[r2SCAN] Ti3Ru4Zn (R-3m), (11-20) surface, 4.3 Å film: electron work function = 4.53 eV
[PBEsol] hexagonal Bi₂Ge₃O₉ (P6₃/m, hexagonal), point defect H_O (next to 1 Ge), 1/18 substitution: net spin magnetization integrated over the cell = 1 μ_B, highest spin moment of any atom = 0.128 μ_B
[PBEsol] monoclinic Cd₂Sn₂PSb₃ (C2, monoclinic): Voigt–Reuss–Hill shear modulus = 20.28 GPa, aggregate Young's modulus Y (VRH) = 53.20 GPa, Poisson's ratio (Voigt–Reuss–Hill average) = 0.311
[SG4] tetragonal Sc₅PdGa₄ (P4/mmm, tetragonal), (101) surface plane, 13.0-Å-thick slab: electron work function = 3.53 eV
[r2SCAN] hexagonal LaPt₄Ga₆ (P-6m2, hexagonal), point defect Cu_Pt (8-fold site), 1/12 substitution: energy of substitution = 1.49 eV
[PBEsol] trigonal PbVAsO₆ (P312, trigonal), (11-20) surface plane, 7.5-Å-thick slab: electron affinity = 5.16 eV
[vdW-DF-C09] η-AuSn₄ (Ccce, orthorhombic), (010) surface plane, 11.8-Å-thick slab (remark: doubtful): DOS within ~0.2 eV of E_F = 0.525 states/eV per atom
[PBEsol] orthorhombic ordered Zr₀.₆Ti₀.₄N (Immm, orthorhombic): elastic Debye temperature θ_D = 743.3 K
[HSE06] tetragonal W₂IrRh (I4/mmm, tetragonal), point defect Va_Ir (q = 0), 32-atom simulation cell: DOS within ~0.4 eV of E_F = 0.441 states/eV per atom
[MS2] Pb4GeTe5 (C2/m), neutral Pb vacancy (site 2 of 2), 30-atom cell, from the pure elements: defect formation enthalpy ΔH_f = 1.71 eV
[PBEsol] cubic NpSb (Fm-3m, cubic): DOS within ~0.2 eV of E_F = 4.192 states/eV per atom, avg. Fermi velocity v_F = 0.655 10⁵ m/s, spin polarization near the Fermi level = 96.49 %, highest spin moment of any atom = 3.600 μ_B [observed: ordered moment = 2.5 μB (polycrystal, for Np)]
[r²SCAN+rVV10] Y2MnPt3Si4 (P-4m2), neutral Si-on-Pt antisite (4-fold site), 30-atom cell: DOS within ~0.4 eV of E_F = 0.329 states/eV per atom, spin polarization near the Fermi level = -5.10 %, net spin magnetization integrated over the cell = 10.53 μ_B, highest spin moment of any atom = 3.473 μ_B
[HISS+SOC] triclinic Ti₄Ta₃MoC₆ (P1, triclinic): DOS within ~0.4 eV of E_F = 0.278 states/eV per atom
[r2SCAN] monoclinic Y₃GeTe₂ (C2/m, monoclinic): lattice parameter a = 7.435 Å, lattice constant b = 12.87 Å, lattice parameter c = 7.514 Å
[MACE-MPA-0 (machine-learned potential)] monoclinic Ta₂Nb₉ (C2/m, monoclinic): heat of formation = 0.00 eV per atom
[optB88-vdW] orthorhombic Sr₃Sn₅ (Cmcm, orthorhombic), point defect In_Sn (11-fold site), 1/20 substitution (remark: doubtful: it includes the strain energy of another functional's geometry): energy of substitution = 0.19 eV
[PET-OMat-S (machine-learned potential)] LaIr4Ge6 (I-42m): volume = 18.6 Å^3/atom
[WC] tetragonal CuIn₅ (I4/mcm, tetragonal), (100) surface plane, 3.5-Å-thick slab: electron work function = 3.89 eV
[r2SCAN] monoclinic Sr₃MgC₈ (Cm, monoclinic): heat of formation = -0.06 eV per atom
[PBEsol] trigonal LiRaFeF₆ (P312, trigonal): highest spin moment of any atom = 4.037 μ_B
[PBEsol] cubic SrPd₄In (F-43m, cubic), point defect Pd_Sr (q = 0), 24-atom simulation cell (remark: doubtful): DOS within ~0.4 eV of E_F = 0.670 states/eV per atom
[WC] tetragonal Rh₂CoAl₄ (P4/mmm, tetragonal), point defect Co_Rh (q = 0) (site 2 of 2), 28-atom simulation cell: DOS within ~0.4 eV of E_F = 0.480 states/eV per atom
[r2SCAN] Zr4RuPd (P4/mmm): lattice parameter a = 3.295 Å, lattice parameter c = 10.78 Å
[r²SCAN+SOC] SrCuIn3 (I4mm), (100) surface, 4.5 Å film: electron work function = 3.57 eV